{"compound": "Ta3V", "space_group": "P4/mmm, #123", "method": "PBEsol", "ab-plane ρ × λ [10⁻¹⁶ Ω m²]": 4.107, "c-axis resistivity–mean free path product [10⁻¹⁶ Ω m²]": 4.021}
{"compound": "Nb10CrRe", "space_group": "I4/mmm", "method": "PBEsol", "remark": "without LO-TO splitting", "top zone-centre optical mode [cm-1]": 250}
{"compound": "Cu2ZnGeTe4", "space_group": "I-4", "system": "+1% biaxial strain in the (110) plane, other dimensions held", "method": "r²SCAN", "lowest optical-branch frequency at the BZ center (negative for an imaginary mode) [cm-1]": 57.71}
{"compound": "NiAs-type SnCu", "space_group": "P63/mmc", "method": "MS2", "volume [Å³/atom]": 18.1, "experiment": "volume 19.33 Å³/atom (diffraction)"}
{"compound": "Al2CoY", "space_group": "Cmcm, #63", "method": "PET-OMat-S (machine-learned potential)", "lowest optical-branch frequency at the BZ center (negative for an imaginary mode) [cm-1]": 113.9}
{"compound": "AuGaHf", "space_group": "F-43m, #216", "system": "+3% biaxial strain in the (001) plane, other dimensions held", "method": "WC", "calculated minimum direct band gap [eV]": 0.704}
{"compound": "Ag2GeSeTe2", "space_group": "Cmc2_1, #36", "method": "r²SCAN", "volume [Å³/atom]": 29.4}
{"compound": "Sr3Ca3GeO8", "space_group": "C2/m", "system": "-3% biaxial strain in the (001) plane", "method": "r²SCAN", "lowest optical-branch frequency at the BZ center (negative for an imaginary mode) [cm-1]": 74.97, "mean clamped-ion dielectric constant": 3.409, "long-wavelength refractive index n_∞ averaged over polarisation directions": 1.846}
{"compound": "GaAl2N3", "space_group": "Immm", "system": "+1.5% biaxial strain in the (010) plane, other dimensions held", "method": "PBEsol+D3", "calculated energy gap [eV]": 2.43, "experiment": "GaAl2N3 (alloy, P63mc): band gap 4.87 eV (film, optical transmittance and reflectance)"}
{"compound": "AlInZnZr", "space_group": "Pmmm, #47", "method": "PBEsol", "bulk modulus B [GPa]": 105}
{"compound": "CaCl6Cs2Sr", "space_group": "Fm-3m, #225", "method": "BEEF-vdW", "remark": "doubtful", "hole conductivity effective mass (directional harmonic mean) [m0]": 2.269}
{"compound": "RuCoPbO6", "space_group": "P312", "system": "at 2 GPa", "method": "r²SCAN", "remark": "without LO-TO splitting", "top zone-centre optical mode [cm-1]": 638}